SnSi2 (space group P6/mmm) by PBEsol → density of states within about 0.2 eV of the Fermi energy 0.549 states/eV per atom, mean Fermi velocity ⟨vF⟩ 11.00 10⁵ m/s, ΔE (vs. P3m1 phase) 201.5 meV/atom
MnFePt6 (space group P4/mmm) by BLYP (remark: doubtful: it includes the strain energy of another functional's geometry) → E_form -0.28 eV atom⁻¹
ordered ZnS0.5Se0.5 (space group P3m1), -1.5% equibiaxial strain in (0001) by Stillinger-Weber (force field) → strain energy 4.355 meV/atom, average in-plane stress (tensile positive) -2.241 GPa
niobium diselenide, freestanding sheet by PBEsol (remark: without LO-TO splitting) → maximum zone-center phonon frequency (no LO-TO splitting) 306 cm⁻¹
In4TeSe2S (space group P3m1), ordering with P3m1 symmetry, 12% of pairs unlike by PBE+D3(BJ) → crystal density 5.357 g/cm^3, nearest-neighbor distance averaged over all atoms 2.680 angstrom, unit-cell edge length a 4.070 angstrom, lattice constant c 33.56 angstrom
cubic boron arsenide by PBEsol → theoretical band gap 1.08 eV; vs experiment: band gap = 1.82 eV (cubic (zinc blende), single crystal, 300 K, UV-visible absorption)
NbCu (space group R-3m), on the lattice of MoCu by PBEsol → density of states within about 0.2 eV of the Fermi energy 0.763 states/eV per atom, mean Fermi velocity ⟨vF⟩ 5.775 10⁵ m/s
arsenic triiodide (space group R-3), pressurized to 1 GPa by PBE0 → theoretical direct band gap 3.303 eV